Calculated properties

In experiments on MgSb2O6 (P42/mnm), the volume is 10.97 Å³/atom (diffraction). Within r2SCAN+rVV10, MgSb2O6 (Pbcn) is found to have a volume per atom of 11.0 Å³ per atom.
When PtSn4 (Ccce) is measured, the band gap is 0 eV (orthorhombic PtSn4 type, metallic, no gap). Within DFT (r2SCAN), orthorhombic PtSn4 (Ccce, No. 68) is found to have a calculated band gap of 0.00 eV.
Within DFT (r2SCAN), LiAg2VO4 (Pna21) is found to have a net magnetic moment μ of 0.00 μ_B/atom.
rhombohedral BaPrZnSbO6 (R3, No. 146) was studied in DFT (r2SCAN), where its formation energy per atom equals -2.48 eV/atom.
orthorhombic Rb2Au2Sn (Fdd2, No. 43) was studied in DFT (r2SCAN), where its crystallographic density D_x equals 6.64 g/cm³, its E_hull (compound itself excluded from the hull) equals -31 meV atom⁻¹ and its cohesive energy (E_coh) equals 2.71 eV/atom.
trigonal InZrN (P3m1, No. 156) was studied in DFT (r2SCAN), where its volume per atom equals 17.1 Å³ per atom.
Within hybrid DFT (HSE06), CdI2-type silicon disulfide is found to have a calculated band gap of 2.22 eV.
rhombohedral Zn3MoO6 (R3, No. 146) was studied in DFT (r2SCAN), where its formation energy per atom equals -1.78 eV/atom.
tetragonal La2WO5(O2) (I4/mcm, No. 140) was studied in r2SCAN+rVV10, where its formation energy per atom equals -2.67 eV/atom.
monoclinic GeIrO4 (P21/c, No. 14) was studied in DFT (r2SCAN), where its volume per atom equals 10.0 Å³ per atom.
orthorhombic ZrFeSn2 (Cmmm, No. 65) was studied in DFT (r2SCAN) (remark: the magnetic order is undecided), where its maximum local magnetic moment equals 2.91 μ_B, its spontaneous magnetization equals 0.39 T, its magnitude of the spin polarisation P at the Fermi energy equals 22 % and its magnetic energy difference ΔE = E_other − E_FM (lowest-energy other order) equals 0.0 meV per magnetic atom.
Within DFT (r2SCAN), tetragonal Zr6AlGe (P-4, No. 81) is found to have a calculated band gap of 0.00 eV.
tetragonal CuAl2SbO6 (I41/amd, No. 141) was studied in r2SCAN+rVV10, where its volume per atom equals 10.9 Å³ per atom.
Within r2SCAN+DMFT at 600 K with J = 0.9 eV and a fixed double counting, Fe2Rh (P-3m1) (j: 0.9, double counting: fixed, bands: r2scan, kelvin: 600) is found to have a magnetic-ion character at the poorer band edge in DMFT, set to 0 if gapless or if a wide band determines the gap of 0.00 %.
In experiments on LiCl (NaCl structure, Fm-3m), the bulk modulus is 29.7 GPa (298 K, adiabatic). Within r2SCAN+rVV10, cubic LiCl (lithium chloride) (I-43d, No. 220) is found to have a bulk modulus K of 29 GPa.
the (101) tetragonal K2Na7Sb3 surface (I4/mmm, No. 139) was studied in DFT (r2SCAN), where its specific surface energy equals 0.38 J/m^2.
Within r2SCAN+rVV10, tetragonal Sc4As3 (P4/nmm, No. 129) is found to have a volume per atom of 20.2 Å³ per atom.
Within DFT (r2SCAN), trigonal Ti8TaTlSi2C6 (P-3m1, No. 164) is found to have a volume per atom of 12.6 Å³ per atom.
tetragonal FeCoAu2 (P4/nmm, No. 129) was studied in DFT (r2SCAN) (remark: the magnetic order is undecided), where its maximum local magnetic moment equals 3.16 μ_B, its spontaneous magnetization equals 1.00 T, its magnitude of the spin polarisation P at the Fermi energy equals 36 % and its magnetic energy difference ΔE = E_other − E_FM (lowest-energy other order) equals 0.0 meV per magnetic atom.
Within DFT (r2SCAN), rhombohedral ScPt2Al4 (R-3m, No. 166) is found to have a volume per atom of 16.3 Å³ per atom.
triclinic RbCd2MnO4(OH)4 (P-1, No. 2) was studied in DFT (r2SCAN), where its crystallographic density D_x equals 3.97 g/cm³, its E_hull (compound itself excluded from the hull) equals 47 meV atom⁻¹ and its cohesive energy (E_coh) equals 3.66 eV/atom.
Within DFT (r2SCAN), tetragonal Mn2AlGe2 (P4/nmm, No. 129) is found to have a formation energy per atom of -0.10 eV/atom.
rhombohedral TiMn2 (R-3m, No. 166) (double counting: fixed, bands: pbesol, kelvin: 600) was studied in PBEsol+DMFT at 600 K with a fixed double counting, where its magnetic-ion character at the poorer band edge in DMFT, set to 0 if gapless or if a wide band determines the gap equals 0.00 % and its site-averaged persistent magnetic moment μ_Mn in DMFT equals 0.90 μ_B.
monoclinic MgVCrCuZnSn (Cm, No. 8) was studied in DFT (r2SCAN) (remark: the magnetic order is undecided), where its maximum local magnetic moment equals 3.68 μ_B, its spontaneous magnetization equals 0.08 T and its magnitude of the spin polarisation P at the Fermi energy equals 4 %.
orthorhombic TaCo2As3 (Pnma, No. 62) was studied in r2SCAN+rVV10, where its volume per atom equals 14.6 Å³ per atom.
the (11-24) hexagonal MnRhGe surface (P63/mmc, No. 194) was studied in DFT (r2SCAN), where its electron work function equals 4.42 eV.
Within r2SCAN+U+rVV10, monoclinic Cu3(SeO3)2F2 (C2/m, No. 12) is found to have a calculated min. direct gap of 2.28 eV.
Within DFT (r2SCAN), trigonal In2O (indium suboxide) (P-3m1, No. 164) is found to have a volume per atom of 20.6 Å³ per atom.
Within a photovoltaic cell's simulation (drift-diffusion, with HSE06's gap and AMSET on r2SCAN's bands), rhombohedral InGaSeS (R3m, No. 160) (light: sun, lifetime: 1, gap: HSE06, bands: semilocal) is found to have a PCE under solar illumination of 16.5 %, an open-circuit voltage under solar illumination of 0.98 V, a short-circuit current density J_sc normalized to solar irradiance of 216 mA/W and a fill factor (FF) under sunlight of 78 %.
Within DFT (r2SCAN), tetragonal Zn2GaSbN4 (I-4, No. 82) is found to have a net magnetic moment μ of 0.00 μ_B/atom.
trigonal AgZn2InSe4 (P-3m1, No. 164) was studied in r2SCAN+rVV10, where its bulk modulus K equals 67 GPa.
Within r2SCAN+rVV10, CdBiAs (I212121) is found to have an elastic shear modulus of 18 GPa and a modulus of elasticity of 46 GPa.